First-principles data

ScInAlN₃ (I4mm, #107), +0.5% (001) biaxial strain; DFT (PBEsol); calculated minimum direct energy gap: 0.938 eV
GaBNAs (P6̄m2, #187), +1% [112̄0] uniaxial strain; HSE06@PBE; calculated minimum direct energy gap: 1.232 eV
CaCN₂ (R3̄m, #166), +1% (0001) biaxial strain; DFT (PBE); calculated minimum direct energy gap: 4.380 eV
TaVMoO₈ (Cm, #8), uniaxial [001] strain of +2%, laterally clamped; hybrid DFT (HSE06); calculated minimum direct energy gap: 2.786 eV
ordered In₀.₅Ga₀.₅Se₀.₅S₀.₅ (P3m1, #156); hybrid DFT (HSE06); calculated minimum direct energy gap: 1.449 eV
ordered Mg₀.₃₇₅Zn₀.₆₂₅O (P3m1, #156), P3m1-ordered, unlike-pair fraction 25%; HSE03; calculated minimum direct energy gap: 2.792 eV
ordered Hg₀.₂Zn₀.₈Se₀.₈Te₀.₂ (Imm2, #44), -2.4% (001) biaxial strain; hybrid DFT (HSE06); calculated minimum direct energy gap: 1.256 eV
InAl₂Sb₃ (P3m1, #156); PBEsol+SOC; calculated minimum direct energy gap: 0.386 eV
wurtzite AlAs; GW (G0W0 from PBE); calculated minimum direct energy gap: 2.480 eV; vs experiment: AlAs (F-43m): smallest direct gap = 3.02 eV
rock-salt GaN; HSE06@PBE; calculated minimum direct energy gap: 3.386 eV; vs experiment: GaN (wurtzite, P63mc): band gap = 3.4 eV (optical)
ordered PtS₀.₅Se₁.₅, isolated sheet; DFT (PBEsol); calculated minimum direct energy gap: 1.562 eV
GaTaC₂ (R3m, #160); r²SCAN+rVV10; calculated minimum direct energy gap: 1.792 eV
Sn₃SSe₅ (R3, #146), under biaxial strain of +1.5% in the (0001) plane, other dimensions fixed; LAK; calculated minimum direct energy gap: 1.286 eV; vs experiment: unstrained Sn3SSe5 (alloy, P-3m1): optical gap = 1.41 eV (300 K, piezoreflectance)
epsilon-InSe (P6̄m2, #187); PBE+D3; calculated minimum direct energy gap: 0.280 eV; vs experiment: band gap = 1.31 eV (4 K, near-band-edge photoluminescence peak)
cinnabar-type HgSe; GW (G0W0 from PBE); calculated minimum direct energy gap: 1.147 eV; vs experiment: HgSe (F-43m): band gap = 0.0 eV (zero-gap material)
GeTiCSn (P3m1), on the lattice of GeSiCSn; LAK; calculated minimum direct energy gap: 0.580 eV